Computed values

With LDA, we obtain for rutile IrO2 (3 GPa) a N(E) within ~0.2 eV of EF of 0.445 states/eV per atom.
Calculations on C15 TaV2 (space group Fd-3m) with PBE yield a N(E) within ~0.2 eV of EF of 1.375 states/eV per atom.
With PBEsol, we obtain for rock-salt HfN (space group Fm-3m) (20 GPa) a N(E) within ~0.2 eV of EF of 0.279 states/eV per atom, an average electron speed at the Fermi level of 11.68 10⁵ m/s, an intraband plasma frequency ωp (isotropic average) of 9.749 eV and a direction-averaged resistivity scaling figure of merit (ρ0λ) of 6.239 10⁻¹⁶ Ω m². In the lab, HfN (Fm-3m) shows a plasma energy of 8.01 eV (film, 295 K, Drude-Lorentz fit to published optical spectra).
With PBEsol+SOC, we obtain for fluorite-type PtSn2 a N(E) within ~0.2 eV of EF of 0.344 states/eV per atom and an average electron speed at the Fermi level of 8.300 10⁵ m/s.
Calculations on CrB-type CaSi (space group Cmcm) with PBE+D3 yield a N(E) within ~0.2 eV of EF of 0.426 states/eV per atom and an average electron speed at the Fermi level of 4.011 10⁵ m/s.
With PBEsol, we obtain for ε-NTa (space group P-62m) (9 GPa) a N(E) within ~0.2 eV of EF of 0.092 states/eV per atom, an intraband plasma frequency ωp (isotropic average) of 3.317 eV, an unscreened plasma energy in the basal plane of 3.319 eV, a Drude plasma frequency for light polarized along c of 3.313 eV, a direction-averaged resistivity scaling figure of merit (ρ0λ) of 34.08 10⁻¹⁶ Ω m² and a bulk resistivity × MFP, basal plane of 33.06 10⁻¹⁶ Ω m².
Calculations on HfTaCu2 (space group P-6m2) with r²SCAN+SOC yield a N(E) within ~0.2 eV of EF of 0.804 states/eV per atom and an average electron speed at the Fermi level of 2.928 10⁵ m/s.
With PBEsol, we obtain for B1 SSc a N(E) within ~0.2 eV of EF of 0.505 states/eV per atom, an average electron speed at the Fermi level of 7.534 10⁵ m/s, an intraband plasma frequency ωp (isotropic average) of 6.810 eV and a direction-averaged resistivity scaling figure of merit (ρ0λ) of 8.401 10⁻¹⁶ Ω m².
Calculations on fcc Cu (6 GPa) with PBE yield a N(E) within ~0.2 eV of EF of 0.301 states/eV per atom and an average electron speed at the Fermi level of 10.85 10⁵ m/s.
With PBEsol, we obtain for ordered Ta0.5Nb0.5N (space group P-6m2) (remark: doubtful) a N(E) within ~0.2 eV of EF of 0.074 states/eV per atom.
With PW91, we obtain for LaAlSi (space group P-6m2) (on the lattice of SrAlSi) (remark: doubtful) a N(E) within ~0.2 eV of EF of 0.298 states/eV per atom.
With r2SCAN, we obtain for fcc Ir (space group Fm-3m) (at 8 GPa) a N(E) within ~0.2 eV of EF of 0.864 states/eV per atom and an average electron speed at the Fermi level of 8.302 10⁵ m/s.
Calculations on epsilon-H2Hf (space group I4/mmm) with r2SCAN yield a N(E) within ~0.2 eV of EF of 0.165 states/eV per atom and an average electron speed at the Fermi level of 5.250 10⁵ m/s.
With RPBE, we obtain for AlB2-type TiB2 (space group P6/mmm) (-3% biaxial strain in the (0001) plane) a N(E) within ~0.2 eV of EF of 0.123 states/eV per atom, an intraband plasma frequency ωp (isotropic average) of 3.840 eV, an unscreened plasma energy in the basal plane of 3.875 eV, a Drude plasma frequency for light polarized along c of 3.769 eV, a direction-averaged resistivity scaling figure of merit (ρ0λ) of 22.10 10⁻¹⁶ Ω m² and a bulk resistivity × MFP, basal plane of 21.28 10⁻¹⁶ Ω m².
With optB88-vdW, we obtain for CNV2 (space group P3m1) (lattice fixed to that of Nb2CN) a N(E) within ~0.2 eV of EF of 1.095 states/eV per atom, an average electron speed at the Fermi level of 1.450 10⁵ m/s, a spin polarization near the Fermi level of 57.08 % and a maximum local spin moment of 1.737 Bohr magnetons.
Calculations on Pd (space group Fm-3m) with PBE yield a N(E) within ~0.2 eV of EF of 2.106 states/eV per atom, an average electron speed at the Fermi level of 2.935 10⁵ m/s, an intraband plasma frequency ωp (isotropic average) of 7.423 eV and a direction-averaged resistivity scaling figure of merit (ρ0λ) of 4.140 10⁻¹⁶ Ω m². Measurements on it find a plasma energy of 5.67 eV (from infrared Drude fit, optical).
Calculations on Be (space group P6_3/mmc) (+0.75% (10-10) biaxial strain) with PBEsol yield a N(E) within ~0.2 eV of EF of 0.060 states/eV per atom, an intraband plasma frequency ωp (isotropic average) of 5.532 eV, a direction-averaged resistivity scaling figure of merit (ρ0λ) of 20.18 10⁻¹⁶ Ω m², an E_strained − E_unstrained of 0.904 meV/atom and a half-trace of the in-plane stress tensor (compression negative) of 2.473 GPa.
Calculations on cubic CNb (uniaxially strained by +2.4% along [110], zero transverse strain) with PBE yield a N(E) within ~0.2 eV of EF of 0.376 states/eV per atom, an average electron speed at the Fermi level of 7.845 10⁵ m/s, an intraband plasma frequency ωp (isotropic average) of 7.407 eV and a direction-averaged resistivity scaling figure of merit (ρ0λ) of 7.191 10⁻¹⁶ Ω m².
Calculations on ordered Hf0.75Zr0.25N (space group Pm-3m) with PBEsol yield a N(E) within ~0.2 eV of EF of 0.311 states/eV per atom, an isotropic shear modulus μ (Hill approximation) of 168.0 GPa, a Young's modulus (Voigt–Reuss–Hill average) of 420.5 GPa, an elastic tensor component C11 of 636.1 GPa, an elastic tensor component C12 of 104.7 GPa and an elastic tensor component C44 of 122.5 GPa.
Calculations on Ru3Al (space group Fm-3m) with vdW-DF-C09 yield a N(E) within ~0.2 eV of EF of 0.988 states/eV per atom, an average electron speed at the Fermi level of 2.121 10⁵ m/s, a spin polarization near the Fermi level of -2.65 % and a maximum local spin moment of 0.811 Bohr magnetons.
Calculations on CuMo (space group P4/mmm) (lattice fixed to that of AuCu) with PBEsol yield a N(E) within ~0.2 eV of EF of 0.662 states/eV per atom, an average electron speed at the Fermi level of 5.416 10⁵ m/s, an intraband plasma frequency ωp (isotropic average) of 6.362 eV, an unscreened plasma energy in the basal plane of 7.035 eV, a Drude plasma frequency for light polarized along c of 4.740 eV and a direction-averaged resistivity scaling figure of merit (ρ0λ) of 7.352 10⁻¹⁶ Ω m².
With PBEsol, we obtain for C2TaTiV (space group R3m) a N(E) within ~0.2 eV of EF of 0.418 states/eV per atom, an intraband plasma frequency ωp (isotropic average) of 2.646 eV, an unscreened plasma energy in the basal plane of 2.658 eV, a Drude plasma frequency for light polarized along c of 2.620 eV, a direction-averaged resistivity scaling figure of merit (ρ0λ) of 18.22 10⁻¹⁶ Ω m² and a bulk resistivity × MFP, basal plane of 17.23 10⁻¹⁶ Ω m².
With PBE, we obtain for NTi (space group Fm-3m) (lattice fixed to that of TiC) a N(E) within ~0.2 eV of EF of 0.445 states/eV per atom and an average electron speed at the Fermi level of 6.774 10⁵ m/s.
Calculations on AlN2Ti (space group P-4m2) with r2SCAN yield a N(E) within ~0.2 eV of EF of 0.519 states/eV per atom and an average electron speed at the Fermi level of 3.289 10⁵ m/s.
Calculations on Nb2AlC MAX phase (space group P63/mmc) with PBEsol yield a N(E) within ~0.2 eV of EF of 0.397 states/eV per atom.
Calculations on Ti4CN3 (space group Pm-3m) with PBE yield a N(E) within ~0.2 eV of EF of 0.385 states/eV per atom.
With PW91, we obtain for B2 RuSi (remark: doubtful) a N(E) within ~0.2 eV of EF of 0.141 states/eV per atom.
Calculations on AlCu (space group R-3m) with PBE yield a N(E) within ~0.2 eV of EF of 0.310 states/eV per atom, an average electron speed at the Fermi level of 9.510 10⁵ m/s, an intraband plasma frequency ωp (isotropic average) of 8.300 eV, an unscreened plasma energy in the basal plane of 8.713 eV, a Drude plasma frequency for light polarized along c of 7.407 eV and a direction-averaged resistivity scaling figure of merit (ρ0λ) of 7.577 10⁻¹⁶ Ω m².
With LDA (VWN), we obtain for beta1-Cu3Al (space group Fm-3m) (at 20 GPa) a N(E) within ~0.2 eV of EF of 0.251 states/eV per atom and an average electron speed at the Fermi level of 12.04 10⁵ m/s.
Calculations on Li2AgIn (space group F-43m) with LDA yield a N(E) within ~0.2 eV of EF of 0.308 states/eV per atom and an average electron speed at the Fermi level of 10.57 10⁵ m/s.
Calculations on RuCoAl2 (space group P4/mmm) with PBEsol yield a N(E) within ~0.2 eV of EF of 0.569 states/eV per atom, an average electron speed at the Fermi level of 3.838 10⁵ m/s, an isotropic shear modulus μ (Hill approximation) of 117.4 GPa, a Young's modulus (Voigt–Reuss–Hill average) of 295.4 GPa, an elastic tensor component C11 of 321.0 GPa and an elastic tensor component C12 of 135.8 GPa.
Calculations on CGe2Si (space group P-4m2) with PBE yield a N(E) within ~0.2 eV of EF of 0.057 states/eV per atom.